Computed values

1. CrFe₅Al₂ [I4/mmm]: r2SCAN (remark: doubtful: it relaxed to a cell whose proportions differ from the given one's by over 8%) E_form -0.01 eV per atom
2. ordered LaAl₀.₅In₀.₅O₃ [R-3]: WC E_form -2.95 eV per atom
3. Ag2O [P42/mnm]: TM (remark: doubtful: it includes the strain energy of another functional's geometry) E_form 0.01 eV per atom; vs measured: Ag2O (Pn-3m): formation enthalpy = -30.56 kJ/mol (298 K)
4. Mg₃Zn₃S₅Se [P1]: r2SCAN E_form -1.28 eV per atom
5. PbCd₂SeTe₂ [I4/mmm]: MACE-MPA-0 (machine-learned potential) E_form -0.39 eV per atom
6. Ti2FeCo9 [P4/mmm]: r2SCAN (remark: doubtful) E_form -0.13 eV per atom
7. CdGa2SnAs4 [I-42m]: PET-OMat-S+D3(BJ) (machine-learned potential) E_form -0.15 eV per atom
8. Ag₃AsO₄ [P-43n]: PBEsol E_form -0.57 eV per atom; vs measured: formation enthalpy = -634.29 kJ/mol (298.15 K)
9. Fe₂PdNi₆ [C2/m]: r2SCAN E_form -0.06 eV per atom
10. Er₂NO [R-3m]: r2SCAN (remark: not the ground state) E_form -2.97 eV per atom
11. InAl₂B₂BiSb₄ [Imm2]: HSE06 (remark: doubtful: it includes the strain energy of another functional's geometry) E_form 0.18 eV per atom
12. MnCo₃Al₂ [P-3m1]: PET-OMat-S (machine-learned potential) E_form -0.44 eV per atom
13. RbBiS₂ [R3m]: RPA@r2SCAN (remark: doubtful: it includes the strain energy of another functional's geometry) E_form -0.95 eV per atom
14. AlCu₅ [P2/m]: TM (remark: doubtful: it includes the strain energy of another functional's geometry) E_form -0.09 eV per atom
15. Au₂ScInS₄ [P222₁]: r2SCAN (remark: doubtful: it includes the strain energy of another functional's geometry) E_form -0.79 eV per atom
16. Fe₃Al [I4/mmm], ferromagnetic: PBEsol E_form -0.19 eV per atom; vs measured: Fe3Al (Fm-3m): formation enthalpy = -78 kJ/mol (assessed experimental data)
17. TiP-type HfAs [P6₃/mmc]: rVV10 E_form -0.87 eV per atom
18. Pb4SeS3 [Cmmm]: SevenNet-0 (machine-learned potential) E_form -0.55 eV per atom
19. Ti4C2SnPb [P2/m]: HSE06 E_form -0.72 eV per atom
20. In9GaPb2 [P4/mmm]: PET-OMat-S (machine-learned potential) (remark: doubtful: it relaxed to a cell whose proportions differ from the given one's by over 8%) E_form 0.01 eV per atom
21. Zr₄PdPtNi₂Si₄ [Pm]: AM05 (remark: doubtful: it includes the strain energy of another functional's geometry) E_form -0.88 eV per atom
22. CsInTe [Cmcm]: optB88-vdW (remark: doubtful: it includes the strain energy of another functional's geometry) E_form -0.74 eV per atom
23. ordered MoS₁.₅Te₀.₂₅Se₀.₂₅ [P1]: LDA (remark: doubtful: it includes the strain energy of another functional's geometry) E_form -0.94 eV per atom
24. Mn₃Pb [Pm-3m]: TM (remark: not the ground state) E_form 0.38 eV per atom
25. YIn₂AlSb₄ [I4/mmm]: PET-MAD-S 1.6 (machine-learned potential) E_form -0.28 eV per atom
26. SnTe [P6₃/mmc]: SCAN (remark: doubtful: it includes the strain energy of another functional's geometry) E_form -0.14 eV per atom; vs measured: SnTe (Fm-3m): formation enthalpy = -61.3 kJ/mol (298 K)
27. Ta₂Ir₃Co₃ [Pm]: r2SCAN E_form -0.40 eV per atom
28. TiO2 [P6222], started as P6222: r2SCAN E_form -3.22 eV per atom; vs measured: TiO2 (phase not stated): formation enthalpy = -944.7 kJ/mol (298 K)
29. Sc₂LiAgTe₄ [Ima2]: MS2 (remark: doubtful: it includes the strain energy of another functional's geometry) E_form -1.03 eV per atom
30. C₁₀H₈As₃O₆Ta [C2]: rVV10 E_form -0.27 eV per atom
31. Ta₂RuCo₃ [R-3m]: TM (remark: doubtful: it includes the strain energy of another functional's geometry) E_form -0.17 eV per atom
32. CaGaIn [P6₃/mmc]: r2SCAN (remark: doubtful: it relaxed to a cell whose proportions differ from the given one's by over 8%) E_form -0.49 eV per atom